- BaAuGe in Imm2: DFT (PBEsol) volume per atom 24.8 A^3/atom
- Sr₂Mg₃PtZn₄ in P4mm, no. 99: DFT (PBEsol) volume per atom 21.9 A^3/atom
- CaBe2N2 in I4/mcm: r2SCAN meta-GGA volume per atom 10.5 A^3/atom; vs observed: volume = 10.64 Å³/atom (diffraction)
- NaVO₃ in R3m, no. 160: r2SCAN meta-GGA volume per atom 10.9 A^3/atom; vs observed: NaVO3 (Cc): volume = 13.74 Å³/atom (diffraction)
- K₂Mg₂Si₂O₇ in P3̄1m, no. 162: r²SCAN+rVV10 volume per atom 11.2 A^3/atom
- InGaSeS in P6₃mc, no. 186: rev-vdW-DF2 volume per atom 25.9 A^3/atom
- Na₂S₂O₈ in P1̄, no. 2: r2SCAN meta-GGA volume per atom 13.4 A^3/atom; vs observed: volume = 12.66 Å³/atom (150 K, diffraction)
- KCl₃ in Pnma, no. 62: r²SCAN+rVV10 volume per atom 26.4 A^3/atom
- W₄Mo in I4/m, no. 87: r2SCAN meta-GGA volume per atom 15.8 A^3/atom
- NaCu2TaSe4 in P-42m: r²SCAN+rVV10 volume per atom 27.8 A^3/atom
- SrPuCl₄ in C2/c, no. 15: r²SCAN+rVV10 volume per atom 26.6 A^3/atom
- zinc-blende ZnS in F-43m: r2SCAN meta-GGA volume per atom 19.6 A^3/atom; vs observed: volume = 19.84 Å³/atom (diffraction)
- LaCu₄PO in Cmcm, no. 63: r²SCAN+rVV10 volume per atom 14.6 A^3/atom
- NaInZrBr6 in R3: vdW-DF-cx volume per atom 31.6 A^3/atom
- Li₃Cu₂P₂ in R3̄m, no. 166: r2SCAN meta-GGA volume per atom 14.4 A^3/atom
- W₂Ru₂Al₁₁ in P1̄, no. 2: DFT (PBE) volume per atom 15.4 A^3/atom